Calculations on SnO (space group P213) with DFT-HSE06 yield a calculated bandgap of 2.91 eV. In experiments on SnO (P4/nmm), the band gap is 0.7 eV.

Calculations on CaYCuZn (space group F4̄3m, cubic) with DFT-r2SCAN yield a calculated bandgap of 0.00 eV.

Calculations on MgHg₂Te₃ (space group Imm2, orthorhombic) (pressurized to 6 GPa) with mBJ yield a calculated bandgap of 1.29 eV.

With HISS+SOC, we obtain for GaAl₃AsBi₃ (space group P3m1, trigonal) (remark: doubtful) a calculated bandgap of 0.38 eV.

Calculations on CsNaNb₂O₆ (space group Pm, monoclinic) with DFT-HSE06 yield a calculated bandgap of 3.16 eV.

Calculations on HfFe₄Pd (space group F4̄3m, cubic) with DFT-HSE06 yield a calculated bandgap of 0.00 eV.

Calculations on Mg₄STe₃ (space group R3m, rhombohedral) with HSEsol yield a calculated bandgap of 2.61 eV.

Calculations on BaGa₂SiN₄ (space group I4̄2m, tetragonal) with M05-2X yield a calculated bandgap of 4.50 eV.

Calculations on LiBeAs (space group P4/nmm, tetragonal) (+3% isotropic strain within the (100) plane) with GW (G₀W₀@PBE) yield a calculated bandgap of 1.47 eV.

Calculations on La₂Ni₃P₄ (space group P4̄m2, tetragonal) with DFT-HSE06 yield a calculated bandgap of 0.00 eV.

Calculations on Na₂CuBi (space group Cmcm, orthorhombic) with r²SCAN50+SOC yield a calculated bandgap of 2.52 eV.

Calculations on tetragonal scheelite bismuth vanadate (space group I4₁/a, tetragonal) ([001] axis strained uniaxially by +1%) with evGW0@r²SCAN yield a calculated bandgap of 3.82 eV.